Calculated properties

Q: What does HSE06 give for ordered In₀.₆Al₀.₄P (R-3m, #166)?
A: The calculated band-gap energy is 0.0 eV.
Experiment gives In0.6Al0.4P (alloy, P63mc) a band gap of 2.23 eV (nanostructure, 300 K, photoluminescence).

Task: estimate the HSE03 result for Ca₆In₂O (Fm-3m, #225).
Answer: calculated band-gap energy 0.0 eV

Q: What does LDA give for Co₃Cu₃Al₂ (Amm2, #38) (biaxially strained by +1.5% in the (001) plane)?
A: The calculated band-gap energy is 0.0 eV.

Task: estimate the TASK result for CaGeTe₂ (P4/mmm, #123).
Answer: calculated band-gap energy 0.7 eV

Q: What does DD-RSH-CAM give for Bi₂S₂ICl (P3m1, #156)?
A: The calculated band-gap energy is 1.7 eV.

Q: What does r2SCAN-L give for InB5P3Sb3 (P3m1)?
A: The calculated band-gap energy is 0.0 eV.

Task: estimate the r2SCAN+D3(BJ) result for HfZrSTeSe₂ (Pm, #6).
Answer: calculated band-gap energy 0.2 eV

Task: estimate the optB86b-vdW result for Co2B (I4/mcm).
Answer: calculated band-gap energy 0.0 eV
Experimentally, Co2B (I4/mcm) has a band gap of 0 eV (a metal, no gap).

Q: What does optPBE-vdW give for LuNi₂ (Fd-3m, #227) (in the unit cell of ScNi₂)?
A: The calculated band-gap energy is 0.0 eV.

Task: estimate the HSE06 result for CePtPO (P4/nmm) (at 16 GPa).
Answer: calculated band-gap energy 0.0 eV

Q: What does r2SCAN+rVV10 give for Al₂B₅N₄P₃ (R3m, #160) (in the unit cell of Al₂B₅N₄As₃)?
A: The calculated band-gap energy is 0.0 eV.

Task: estimate the r2SCAN result for TiAl3-type Pd₃In (I4/mmm, #139) ([100], [001] shear strain component = +2.4%).
Answer: calculated band-gap energy 0.0 eV